Calculations on pyrochlore Bi<sub>2</sub>Sn<sub>2</sub>O<sub>7</sub> (space group #227) (uniaxial [001] strain of +2%) with PBE+D3 yield an effective mass of electrons of 0.40 m_0.
Experiment gives Cd0.5Zn0.5S0.5Se0.5 (wurtzite, P63mc) a band gap of 2.43 eV (film, 300 K, optical transmission). Calculations on orthorhombic CdZnSSe (space group #25) (biaxially strained by -0.8% in the (001) plane) with HSE06@PBE yield a theoretical band gap of 1.75 eV.
With r2SCAN, we obtain for trigonal Cd<sub>4</sub>Zn<sub>2</sub>S<sub>3</sub>Se<sub>3</sub> (space group #164) a volume of 20.3 Å³/atom.
Calculations on orthorhombic Al<sub>4</sub>PAs<sub>2</sub>Sb (space group #25) (uniaxial [001] strain of +1%) with HSE06@PBE yield a theoretical band gap of 1.51 eV.
With PBE, we obtain for ThCr2Si2-type BaCo2As2 (space group I4/mmm) (spins alternating (110) planes) a density of states within about 0.4 eV of the Fermi energy of 0.816 states/eV per atom, a maximum local spin moment of 0.436 μ_B and an energy relative to the ferromagnetically initialized state of 11.22 meV per Co atom.
With r2SCAN, we obtain for orthorhombic Ca<sub>2</sub>Mn<sub>2</sub>O<sub>5</sub> (space group #55) (remark: not the ground state) a volume of 11.5 Å³/atom.
With PET-OMat-S (machine-learned potential), we obtain for Ni2OSe (space group R-3m) a bulk modulus of 97 GPa.
Calculations on orthorhombic Pb<sub>2</sub>SbNbO<sub>6</sub> (space group #38) with PBEsol yield an effective mass of electrons of 0.59 m_0.
Calculations on trigonal GaBNP (space group #156) with PBE yield an elastic stiffness constant C<sub>33</sub> of 415.9 GPa, an elastic stiffness constant C<sub>44</sub> of 84.11 GPa, a Poisson's ratio ν<sub>H</sub> in the Hill approximation of 0.201, a H<sub>V</sub> (empirical estimate) of 17.57 GPa, a longitudinal sound velocity v<sub>l</sub> (polycrystalline) of 8.471 km s⁻¹ and an aggregate shear-wave velocity V<sub>S</sub> of 5.183 km s⁻¹.
Calculations on Al3P2As (space group C222) (+2.4% biaxial strain in the (001) plane) with GFN1-xTB (tight binding) yield a volume of 21.9 Å³/atom.
With PBEsol, we obtain for tetragonal SrCaHfIrO<sub>6</sub> (space group #82) a unit-cell edge length a of 5.563 Å, a c-axis lattice parameter of 8.042 Å, a volumetric mass density of 7.932 g/cm3, a mean distance to the closest neighbouring atom of 2.101 Å, a shortest O nearest-neighbour distance of 1.990 Å and a longest O–neighbour distance in the first coordination sphere of 2.044 Å.
With PET-OMat-S (machine-learned potential), we obtain for orthorhombic NbTa<sub>3</sub>Si<sub>4</sub> (space group #25) a bulk modulus of 173 GPa.
With PBEsol, we obtain for a 2D sheet of SnPtSe<sub>4</sub> (under an in-plane biaxial strain of +2%) a mean distance to the closest neighbouring atom of 2.552 Å, a thickness between the outermost atoms of 2.934 Å, a shortest Sn nearest-neighbour distance of 2.719 Å and a longest Sn–neighbour distance in the first coordination sphere of 2.726 Å.
Calculations on Cd2STe (space group P3m1) (+1.5% biaxial strain in the (0001) plane, other dimensions held) with PET-OMAD-S (machine-learned potential) yield a min. optical phonon freq. at Γ (imag. as negative) of 33.63 1/cm.
Calculations on orthorhombic Fe<sub>7</sub>Pt<sub>8</sub>Mn (space group #65) with PBE yield a magnetization M of 1.64 μB/atom.
With PBE, we obtain for pyrochlore Cd<sub>2</sub>Sb<sub>2</sub>O<sub>7</sub> (biaxially strained by -1% in the (001) plane) a volumetric mass density of 6.847 g/cm3, a mean distance to the closest neighbouring atom of 2.064 Å, a shortest O nearest-neighbour distance of 1.987 Å, a longest O–neighbour distance in the first coordination sphere of 2.253 Å and a perpendicular strain ε<sub>⊥</sub> along the (001) normal of 0.791 %.
Calculations on monoclinic NiPdGeSi (space group #6) (+2% biaxial strain in (100), no Poisson relaxation) with PBEsol yield a density of states within about 0.2 eV of the Fermi energy of 0.285 states/eV per atom, a ΔE vs. the undeformed cell of 11.35 meV atom⁻¹ and a mean in-plane stress σ<sub>∥</sub> (positive = tensile) of 6.235 GPa.
With GFN1-xTB (tight binding), we obtain for trigonal Ga<sub>3</sub>Al<sub>3</sub>P<sub>5</sub>Sb (space group #156) (remark: without LO-TO splitting) an ω<sub>max</sub>(Γ) of 458 1/cm.
Calculations on cubic Mg<sub>3</sub>MnO<sub>4</sub> (space group #221) (biaxially strained by -1% in the (001) plane) with PET-OMat-S (machine-learned potential) yield a ΔE vs. the undeformed cell of 1.753 meV atom⁻¹ and a mean in-plane stress σ<sub>∥</sub> (positive = tensile) of -2.808 GPa.
Calculations on orthorhombic LiHS (space group #54) with HSE06@PBE yield a theoretical band gap of 4.59 eV.
In the lab, unstrained SiC (4H, P63mc) shows a static permittivity of 10. With PBEsol, we obtain for 4H-SiC (space group P63mc) (-3% uniaxial strain along [0001]) a static k value of 10.5.
With EAM (force field), we obtain for trigonal CuCo<sub>2</sub> (space group #164) (remark: without LO-TO splitting) an ω<sub>max</sub>(Γ) of 267 1/cm.
With PW91, we obtain for trigonal MgCdCuO<sub>3</sub> (space group #156) a magnetization M of 0.00 μB/atom.
Calculations on trigonal In<sub>5</sub>AlN<sub>6</sub> (space group #157) with r2SCAN yield a theoretical band gap of 0.62 eV.